{"compound": "NiAs-type aluminium arsenide", "system": "-1% uniaxial strain along [0001]", "method": "OFR2", "volume [Å³/atom]": 17.9, "observed": "unstrained AlAs (F-43m): volume 22.67 Å³/atom (diffraction)"}